{"compound": "LiCl", "space_group": "#71", "system": "Cd substituting for Li, +1.5% biaxial strain in the (110) plane, 1/27 doping", "experiment": "undoped LiCl (rock salt, Fm-3m): band gap 9.4 eV (mostly low-temperature values)", "method": "r2SCAN+rVV10", "computed maximum bandgap in the neighbourhood of the Fermi energy [eV]": 4.176, "computed electronic gap between occupied and empty levels [eV]": 0.620}
{"compound": "rock-salt CsCl", "space_group": "#225", "experiment": "CsCl (Pm-3m): band gap 8.3 eV", "method": "HSE06@PBE", "computed maximum bandgap in the neighbourhood of the Fermi energy [eV]": 6.174, "computed electronic gap between occupied and empty levels [eV]": 6.174}
{"compound": "B6P5As", "space_group": "#8", "system": "Si substituting for P (site 5 of 5), 10% Si doping", "method": "DFT-r2SCAN", "computed maximum bandgap in the neighbourhood of the Fermi energy [eV]": 1.145, "computed electronic gap between occupied and empty levels [eV]": 0.000}
{"compound": "Cd2SeTe", "space_group": "P2", "system": "neutral Se vacancy (site 2 of 2), 24-atom cell", "method": "AM05", "computed maximum bandgap in the neighbourhood of the Fermi energy [eV]": 0.933, "computed electronic gap between occupied and empty levels [eV]": 0.933}
{"compound": "CdAs2", "space_group": "#98", "experiment": "band gap 1.0 eV (approximate value, crystalline)", "method": "DFT-PBEsol", "computed maximum bandgap in the neighbourhood of the Fermi energy [eV]": 0.265, "computed electronic gap between occupied and empty levels [eV]": 0.265}
{"compound": "TiSiC2", "space_group": "#156", "method": "revPBE", "computed maximum bandgap in the neighbourhood of the Fermi energy [eV]": 0.774, "computed electronic gap between occupied and empty levels [eV]": 0.774}
{"compound": "Ga2Al3PSb4", "space_group": "#8", "system": "neutral Sb-on-Al antisite (next to 3 P and 1 Sb), simulation box of 30 atoms", "method": "DFT-r2SCAN", "computed maximum bandgap in the neighbourhood of the Fermi energy [eV]": 0.733, "computed electronic gap between occupied and empty levels [eV]": 0.733}
{"compound": "SbSI", "space_group": "#62", "system": "Br substituting for I, 1 out of 8", "experiment": "undoped SbSI (paraelectric orthorhombic Pnma): band gap 1.89 eV (single crystal, 300 K, optical absorption spectroscopy)", "method": "HSE06@PBE", "computed maximum bandgap in the neighbourhood of the Fermi energy [eV]": 2.221, "computed electronic gap between occupied and empty levels [eV]": 2.221}
{"compound": "SnPS3", "system": "two-dimensional (2D) nanosheet", "method": "HSE06@PBE", "computed maximum bandgap in the neighbourhood of the Fermi energy [eV]": 2.319, "computed electronic gap between occupied and empty levels [eV]": 2.319}
{"compound": "InAlGa2O6", "space_group": "P1", "system": "neutral H interstitial, 30-atom cell", "method": "DFT-r2SCAN", "computed maximum bandgap in the neighbourhood of the Fermi energy [eV]": 2.462, "computed electronic gap between occupied and empty levels [eV]": 0.000}
{"compound": "Na2Te", "space_group": "#62", "system": "Se substituting for Te, 1 out of 8", "method": "PBE0", "computed maximum bandgap in the neighbourhood of the Fermi energy [eV]": 3.004, "computed electronic gap between occupied and empty levels [eV]": 3.004}
{"compound": "ordered Mg0.6Zn0.4O", "space_group": "#166", "method": "r2SCANh", "computed maximum bandgap in the neighbourhood of the Fermi energy [eV]": 4.569, "computed electronic gap between occupied and empty levels [eV]": 4.569}
{"compound": "ordered Si0.5Ge2.5N4", "space_group": "#6", "system": "neutral Ge vacancy (site 1 of 5), simulation box of 28 atoms", "method": "DFT-PBE", "computed maximum bandgap in the neighbourhood of the Fermi energy [eV]": 1.323, "computed electronic gap between occupied and empty levels [eV]": 0.000}
{"compound": "GeCS4", "space_group": "#82", "method": "WC", "computed maximum bandgap in the neighbourhood of the Fermi energy [eV]": 1.833, "computed electronic gap between occupied and empty levels [eV]": 1.833}
{"compound": "SrSnO3", "space_group": "Imma", "system": "neutral Sr vacancy, 30-atom cell", "experiment": "undoped SrSnO3 (orthorhombic perovskite, Pnma): band gap 4.27 eV (indirect)", "method": "PBEsol+D3(BJ)", "computed maximum bandgap in the neighbourhood of the Fermi energy [eV]": 1.553, "computed electronic gap between occupied and empty levels [eV]": 0.000}
{"compound": "Sc2O2Se", "space_group": "#139", "system": "neutral Se vacancy, simulation box of 45 atoms", "method": "DFT-PBEsol", "computed maximum bandgap in the neighbourhood of the Fermi energy [eV]": 1.310, "computed electronic gap between occupied and empty levels [eV]": 0.066}
{"compound": "CdI2-type HfS2", "system": "N substituting for S, 1 out of 18", "experiment": "undoped HfS2 (1T octahedral layered, P-3m1): band gap 1.96 eV", "method": "vdW-DF2", "computed maximum bandgap in the neighbourhood of the Fermi energy [eV]": 1.161, "computed electronic gap between occupied and empty levels [eV]": 0.000}
{"compound": "SnSiS2Se2", "space_group": "#6", "system": "neutral S vacancy (next to 2 Si and 1 Sn), simulation box of 24 atoms", "method": "DFT (LDA)", "computed maximum bandgap in the neighbourhood of the Fermi energy [eV]": 0.298, "computed electronic gap between occupied and empty levels [eV]": 0.298}
{"compound": "ordered Zr0.25Ti0.75O2", "space_group": "#10", "system": "neutral O vacancy (site 2 of 4), simulation box of 48 atoms", "method": "r2SCAN+rVV10", "computed maximum bandgap in the neighbourhood of the Fermi energy [eV]": 2.406, "computed electronic gap between occupied and empty levels [eV]": 0.042}
{"compound": "CaTiSiO5", "space_group": "#15", "method": "DFT-HSE06", "computed maximum bandgap in the neighbourhood of the Fermi energy [eV]": 4.663, "computed electronic gap between occupied and empty levels [eV]": 4.663}
{"compound": "YSc2Al2N5", "space_group": "#12", "system": "neutral Sc vacancy, simulation box of 30 atoms", "method": "DFT-PBE", "remark": "doubtful", "computed maximum bandgap in the neighbourhood of the Fermi energy [eV]": 1.210}
{"compound": "YInGa2O6", "space_group": "R3", "system": "neutral Y-on-In antisite, 40-atom cell", "method": "mBJ", "computed maximum bandgap in the neighbourhood of the Fermi energy [eV]": 4.398, "computed electronic gap between occupied and empty levels [eV]": 4.398}
{"compound": "Ge3Si", "space_group": "R3m", "system": "neutral Ge-on-Si antisite, 28-atom cell", "method": "DFT-HSE06", "computed maximum bandgap in the neighbourhood of the Fermi energy [eV]": 1.183, "computed electronic gap between occupied and empty levels [eV]": 1.183}
{"compound": "NaI", "space_group": "#225", "system": "Te substituting for I, 6.25% Te doping", "experiment": "undoped NaI (Fm-3m): optical gap 5.6 eV (lowest absorption peak)", "method": "DFT-PBE", "computed maximum bandgap in the neighbourhood of the Fermi energy [eV]": 3.084, "computed electronic gap between occupied and empty levels [eV]": 0.000}